Calculations on cubic CsNa$_{2}$Sb (Fm$\bar{3}$m) with HSE06+D3 yield a computed VBM–CBM gap of 1.24 eV.
Calculations on triclinic NaSb$_{4}$I$_{12}$Br$_{7}$Cl$_{24}$ (P1) with hybrid DFT (HSE06) yield a computed VBM–CBM gap of 1.18 eV.
Calculations on LiVO3 (P21/c) with r2SCANh yield a computed VBM–CBM gap of 4.43 eV. Measurements on LiVO3 (C2/c) find a band gap of 3.1 eV (powder, 295 K, diffuse reflectance).
With G0W0 with spin-orbit coupling, we obtain for trigonal SrCd$_{2}$As$_{2}$ (P$\bar{3}$m1) a computed VBM–CBM gap of 0.91 eV.
With hybrid DFT (HSE06), we obtain for Mg3HgS2Cl4 (C2/m) a computed VBM–CBM gap of 4.36 eV.
Calculations on tetragonal GdIn$_{17}$Ga$_{18}$As$_{36}$ (P$\bar{4}$m2) with hybrid DFT (HSE06) yield a computed VBM–CBM gap of 0.78 eV.
Calculations on orthorhombic AcAsS (Pnma) with hybrid DFT (HSE06) yield a computed VBM–CBM gap of 0.99 eV.
With DFT-PBEsol, we obtain for monoclinic V$_{20}$PTe$_{15}$ (Pm) a computed VBM–CBM gap of 0.00 eV.
Calculations on OsInGa (Fdd2) with evGW0 yield a computed VBM–CBM gap of 0.77 eV.
Calculations on monoclinic ZrTi$_{5}$O$_{12}$ (Cm) with hybrid DFT (HSE06) yield a computed VBM–CBM gap of 3.75 eV.
With hybrid DFT (HSE06), we obtain for monoclinic ThHfO$_{4}$ (P2/c) a computed VBM–CBM gap of 6.33 eV.
With r2SCAN+rVV10, we obtain for NaSr5Ni8Zn2Si2 (P-3m1) a computed VBM–CBM gap of 0.00 eV.
Calculations on tetragonal Hf$_{2}$Hg$_{4}$Zn (P4/mmm) with DFT (r2SCAN) yield a computed VBM–CBM gap of 0.00 eV.
With hybrid DFT (HSE06), we obtain for trigonal Al$_{14}$Si$_{3}$N$_{18}$ (P3m1) a computed VBM–CBM gap of 4.48 eV.
Calculations on monoclinic LiLa$_{2}$NbO$_{6}$ (P2$_{1}$/c) with hybrid DFT (HSE06) yield a computed VBM–CBM gap of 5.16 eV.
With hybrid DFT (HSE06), we obtain for monoclinic LiMg$_{7}$Sn$_{3}$VO$_{16}$ (P2) a computed VBM–CBM gap of 3.47 eV.
Calculations on Tl6Cd2Br3Cl7 (Pm) with G0W0 with spin-orbit coupling yield a computed VBM–CBM gap of 3.81 eV.
With hybrid DFT (HSE06), we obtain for monoclinic Mg$_{2}$ZnTe$_{3}$O$_{12}$ (C2/m) a computed VBM–CBM gap of 3.58 eV.
Calculations on Hf2CS2 (P-3m1) with hybrid DFT (HSE06) yield a computed VBM–CBM gap of 0.00 eV.
Calculations on orthorhombic CrTi$_{2}$O$_{5}$ (Cmcm) with hybrid DFT (HSE06) yield a computed VBM–CBM gap of 1.16 eV.
With r2SCAN+rVV10, we obtain for monoclinic KInGe$_{4}$Se$_{6}$S$_{4}$ (C2) a computed VBM–CBM gap of 2.34 eV.
Calculations on rhombohedral RuBO$_{3}$ (R$\bar{3}$c) with hybrid DFT (HSE06) yield a computed VBM–CBM gap of 2.30 eV.
Calculations on L12-ordered CoPt$_{3}$ with DFT (r2SCAN) yield a computed VBM–CBM gap of 0.00 eV.
Calculations on monoclinic Y$_{2}$GaSn (P2$_{1}$/m) with DFT-PBEsol yield a computed VBM–CBM gap of 0.00 eV.